Calculated properties

Task: estimate the DFT (r2SCAN) result for HgS (Pmn2_1).
Answer: V/N 24.6 Å3/atom
In experiments on HgS (F-43m), the volume is 25.05 Å³/atom (diffraction).

Task: estimate the HISS result for Sc4RhAu2Ag (R-3m).
Answer: mean density of states in a window of roughly ±0.2 eV centred on EF 0.448 states/eV per atom

Task: estimate the hybrid DFT (HSE06) result for Hf5ZrP2As2 (Amm2).
Answer: formation energy per atom -0.96 eV atom⁻¹

Task: estimate the mBEEF result for neutral Cu in an interstitial position in In6ReO12 (R-3) (38-atom supercell).
Answer: total spin magnetic moment of the cell 3 μ_B and largest local magnetic moment (spin contribution) 2.335 μ_B